Task: estimate the DFT (LDA) result for an aluminum dopant on a nickel site in PdNi (R-3m) (Al doping level: 12.5%).
Answer: average DOS within approximately ±0.4 eV of the Fermi level 1.318 states/eV per atom, spin polarization around the Fermi energy -43.36 %, M_tot per cell 5.295 Bohr magnetons and largest local spin magnetic moment μ_spin 0.685 Bohr magnetons

Q: What does DFT (LDA) give for a neutral Y vacancy in half-Heusler YPdSb (F-43m) (24-atom cell, from the pure elements) (remark: doubtful: it includes the strain energy of another functional's geometry)?
A: The ΔEf is 5.1 eV.

Q: What does WC give for a (010)-oriented Au2S3 surface (Fdd2) (10.6 Å thick film)?
A: The theoretical smallest direct gap is 0.347 eV.

Task: estimate the PET-OMAD-S (machine-learned potential) result for Cd4ZnS5 (Cm).
Answer: B0 62 GPa

Task: estimate the DFT-PBE result for the (001) surface of CrB-type NbB (Cmcm) (6.3 Å film).
Answer: average DOS within approximately ±0.2 eV of the Fermi level 0.347 states/eV per atom

Task: estimate the PET-OMAD-S (machine-learned potential) result for rock salt NbC (Fm-3m).
Answer: arithmetic mean of the Voigt and Reuss shear moduli 133.9 GPa, polycrystalline Young's modulus (Hill) 343.7 GPa, elastic constant C11 535.1 GPa, elastic constant C12 129.5 GPa and elastic constant C44 100.8 GPa
Experimentally, NbC (Fm-3m) has a shear modulus of 188 GPa (B1, 300 K), a Young's modulus of 580 GPa, a C11 of 620 GPa (rock salt, single crystal), a C12 of 200 GPa (rock salt, single crystal) and a C44 of 150 GPa (rock salt, single crystal).

Task: estimate the DFT (r2SCAN) result for a manganese dopant on a silver site in delafossite LuAgO2 (R-3m) (1 in every 7 substituted) (remark: doubtful: it includes the strain energy of another functional's geometry).
Answer: substitution energy E_sub -0.9 eV

Q: What does SevenNet-0 (machine-learned potential) give for a (010)-oriented TiSiO4 surface (Cmmm) (9.5 Å thick film)?
A: The surface energy per unit area is 1.0 J/m2.

Q: What does vdW-DF give for an antimony dopant on a tellurium site (site 3 of 5) in ordered W0.5Mo0.5Se0.75Te1.25 (Pm) (Sb doping level: 10%)?
A: The average DOS within approximately ±0.4 eV of the Fermi level is 0.347 states/eV per atom.

Task: estimate the PET-OMAD-S (machine-learned potential) result for a (10-10)-oriented cinnabar HgTe surface (5.5 Å thick film).
Answer: surface energy per unit area 0.4 J/m2

Task: estimate the DFT-PBEsol result for a niobium dopant on a zirconium site (site 1 of 2) in ordered Hf0.25Zr0.75O2 (Pmm2) (1 in every 6 substituted).
Answer: a-axis lattice constant 3.576 Å, b 7.142 Å, c lattice constant 5.149 Å, average distance from the dopant site to its 4 nearest neighbors 2.002 Å and per-atom volume change ΔV/V0 -0.554 %

Q: What does vdW-DF2 give for a (11-20)-oriented ordered ZnS0.5Te0.5 surface (P3m1) (8.1 Å thick film)?
A: The surface energy per unit area is 0.2 J/m2.

Task: estimate the DFT-PBEsol result for KMo2AgC2 (P-6m2) (remark: doubtful: the average over energy may be far from the value at the Fermi level itself, and can even change the other way).
Answer: average DOS within approximately ±0.4 eV of the Fermi level 0.653 states/eV per atom

Task: estimate the HSEsol result for TiVO4 (Pnc2).
Answer: largest local spin magnetic moment μ_spin 0.994 Bohr magnetons

Q: What does HSEsol give for a neutral O vacancy (site 2 of 2) in SiO2 (P6322) (36-atom cell)?
A: The theoretical largest energy gap near the Fermi level is 6.857 eV and the theoretical energy separation between the highest filled and lowest empty states is 6.857 eV.
When undoped SiO2 (amorphous, fused silica) is measured, the band gap is 8.9 eV.

Q: What does rev-vdW-DF2 give for a sheet of GeSb2Te4 (R3m) (1 layer)?
A: The mean nearest-neighbour distance is 2.980 Å, the thickness between the outermost atoms is 11.15 Å and the a-axis lattice constant is 4.235 Å.

Q: What does DFT-PBE give for HfTi2NbN4 (Pmm2)?
A: The average DOS within approximately ±0.4 eV of the Fermi level is 0.420 states/eV per atom.

Task: estimate the DFT (r2SCAN) result for a (010)-oriented CoCuGaAs surface (Pmn21) (5.8 Å thick film).
Answer: theoretical Eg 0.0 eV

Task: estimate the DFT-PBEsol result for LiAgCl2 (R3m).
Answer: theoretical largest energy gap near the Fermi level 2.222 eV and theoretical energy separation between the highest filled and lowest empty states 2.222 eV

Task: estimate the DFT-PBE result for a (0001)-oriented C40 NbSi2 surface (P6422) (11.0 Å thick film).
Answer: workfunction 4.0 eV
Experiment gives NbSi2 (P6222) a work function of 4.34 eV.

Q: What does optB88-vdW give for Ba2LaRuO6 (R-3)?
A: The volume is 16 Å3/atom.
As measured, Ba2LaRuO6 (P-1) has a volume of 15.59 Å³/atom (diffraction).

Q: What does DFT (r2SCAN) give for a (100)-oriented rutile SnO2 surface (7.2 Å thick film)?
A: The theoretical Eg is 2.0 eV.
Experimentally, bulk SnO2 (rutile, P42/mnm) has a band gap of 3.8 eV (powder, UV-vis-NIR diffuse reflectance).

Q: What does DFT-PBEsol give for a (11-20)-oriented PtSeTe surface (P3m1) (9.8 Å thick film)?
A: The surface energy per unit area is 0.9 J/m2.

Task: estimate the DFT-PBEsol result for a two-dimensional structure of BP.
Answer: valence band maximum below the vacuum level 5.2 eV